## PtTe$_2$(0001) slab (space group P$\bar{3}$m1)
r2SCAN meta-GGA results
WF: 4.44 eV
experimental value: PtTe2 (1T, P-3m1): work function 4.65 eV (single crystal, (001) face, ultraviolet photoelectron spectroscopy)

## ReAgO$_4$(101) slab (space group I4$_1$/a)
r2SCAN meta-GGA results
γ$_{surf}$: 0.26 J m-2

## thortveitite-type Sc$_2$Ge$_2$O$_7$
HSE06 hybrid DFT results
theoretical minimum direct band gap: 6.40 eV

## Cu$_2$Tb$_7$Te$_2$ (space group Imm2)
HSE06 hybrid DFT results
ρ: 8.19 g/cm^3
E$_{compound}$ − E$_{competing}$ phases: 3 meV/atom

## Pd$_6$TiLi(110) slab (space group Fm$\bar{3}$m)
r2SCAN meta-GGA results
γ$_{surf}$: 1.71 J m-2

## IrNbGe (space group Pnma)
r2SCAN meta-GGA results
B$_0$: 242 GPa

## Mo$_2$MgO$_4$ (space group Fd$\bar{3}$m)
r2SCANh results
largest local moment: 1.58 μ_B
spontaneous magnetization: 0.00 T

## VHo$_3$O$_6$ (space group R$\bar{3}$)
r2SCAN meta-GGA results
remark: without scattering by spins
lattice thermal conductivity along the a axis at 300 K from the Boltzmann transport equation with r2SCAN: 3.82 W/mK
component of the lattice thermal conductivity tensor along b at 300 K (DFT-r2SCAN, BTE): 3.82 W/mK
κ$_L$ along c at 300 K (r2SCAN-BTE): 3.76 W/mK
direction-averaged phonon thermal conductivity of the isotopically pure crystal at 300 K from the Boltzmann transport equation with r2SCAN: 3.80 W/mK
r2SCAN-BTE phonon thermal conductivity at 300 K, maximised over all directions: 3.82 W/mK

## AlCuTeS (space group Cc)
AMSET without the carriers' screening of phonons (r2SCAN's bands fitted to HSE06's, with spin-orbit coupling) results
AMSET-calculated electron mobility μ$_e$ at 600 K: 76 cm² V⁻¹ s⁻¹
AMSET-calculated power factor (PF) at 600 K, maximised over electron concentration: 28.3 μW/(cm K²)
Seebeck coefficient calculated with AMSET at 600 K and an electron concentration of 10¹⁹ cm⁻³: -384 μV K⁻¹
zT_max (n-type, 600 K, assumed κ$_{lat}$): 1.01
μ$_e$ (AMSET, 600 K, second-best axis): 72 cm² V⁻¹ s⁻¹
electron POP scattering rate at 600 K (undoped crystal): 49.4 per ps

## VO (space group Pmmn)
r2SCANh results
V/N: 9.8 Å^3/atom
experimental value: VO (Fm-3m): volume 8.57 Å³/atom (diffraction)

## Ga$_9$Co$_3$Y$_2$ (space group Cmcm)
r2SCAN meta-GGA results
V/N: 15.4 Å^3/atom

## Heusler SnMnCu$_2$(110) slab
r2SCAN meta-GGA results
WF: 4.49 eV